Calculated properties

At the r2SCAN level, KZnNpO5 (space group C2/c) shows a volume of 15.8 Å³ per atom.
At the r2SCAN level, Cs2KRhH6 (space group Fm-3m) shows a volume of 17.3 Å³ per atom.
According to r2SCAN, Na4Tl3InO8 (space group R-3m) has a volume of 13.2 Å³ per atom.
At the r2SCAN+U level, TlCr(SO4)2 (space group C2/m) shows a volume of 14.2 Å³ per atom.
According to r2SCAN, Li2ZnSnO4 (space group Pc) has a volume of 11.8 Å³ per atom.
At the r2SCAN+U level, Ba2NpF8 (space group C2/m) shows a volume of 15.6 Å³ per atom.
At the r2SCAN level, Y2MgZn16 (space group R3m) shows a volume of 15.7 Å³ per atom.
According to r2SCAN, Na3Cr2ZrSe6 (space group C2/m) has a volume of 22.0 Å³ per atom.
According to r2SCAN, Sc7Sn (space group Fm-3m) has a volume of 24.1 Å³ per atom.
According to r2SCAN+rVV10, RbPbIrBr6 (space group P-31c) has a volume of 35.0 Å³ per atom.
According to r2SCAN+rVV10, CsKMg2As2 (space group P4mm) has a volume of 28.8 Å³ per atom.
According to r2SCAN, U2ReSi3 (space group P6_3/mmc) has a volume of 16.7 Å³ per atom.
According to r2SCAN+rVV10, Rb4AsH (space group C2/c) has a volume of 41.5 Å³ per atom.
According to r2SCAN, Y6BSe5 (space group C2/m) has a volume of 23.4 Å³ per atom.
According to r2SCAN, BaNi2Ge2 (space group I4/mmm) has a volume of 20.3 Å³ per atom.
According to r2SCAN, Mg2Pd13 (space group P-1) has a volume of 15.1 Å³ per atom.
According to r2SCAN+rVV10, Ba2CaAu3Bi4 (space group P-4m2) has a volume of 30.1 Å³ per atom.
According to r2SCAN+rVV10, Ba6Pd2As (space group C2/m) has a volume of 47.9 Å³ per atom.
According to r2SCAN+rVV10, C7H7Cl5Ru (space group P-1) has a volume of 13.5 Å³ per atom. In experiments on it, the volume is 13.83 Å³/atom (173 K, diffraction).
According to r2SCAN, Li2AcRhH8 (space group P-3m1) has a volume of 9.9 Å³ per atom.
At the r2SCAN level, MoRu5Si4 (space group P4/mmm) shows a volume of 12.8 Å³ per atom.
At the r2SCAN level, TlPr(SeO3)2 (space group C2/c) shows a volume of 17.4 Å³ per atom.
At the r2SCAN level, Mn2NiAl (space group I-4m2) shows a volume of 12.7 Å³ per atom.
According to r2SCAN, Sr2ZnReO6 (space group I4/m) has a volume of 12.4 Å³ per atom. In experiments on Sr2ZnReO6 (I4/m), the volume is 12.46 Å³/atom (diffraction).
At the r2SCAN level, TbCr6Ge6 (space group Amm2) shows a volume of 15.8 Å³ per atom.
According to r2SCAN, Cr2Rh6Ir (space group C2/m) has a volume of 13.7 Å³ per atom.
According to r2SCAN, YMgZn17 (space group R3m) has a volume of 15.4 Å³ per atom.
At the r2SCAN+U+rVV10 level, InAlVCl6 (space group P-31c) shows a volume of 26.3 Å³ per atom.
According to r2SCAN+rVV10, La5AsTe4 (space group I4/mmm) has a volume of 32.9 Å³ per atom.
According to r2SCAN, Ti4Mo5 (space group C2/m) has a volume of 15.8 Å³ per atom.
At the r2SCAN+U+rVV10 level, CuFeCl5 (space group P-1) shows a volume of 24.1 Å³ per atom.
According to r2SCAN+U, Cd6NiO8 (space group Fm-3m) has a volume of 13.1 Å³ per atom.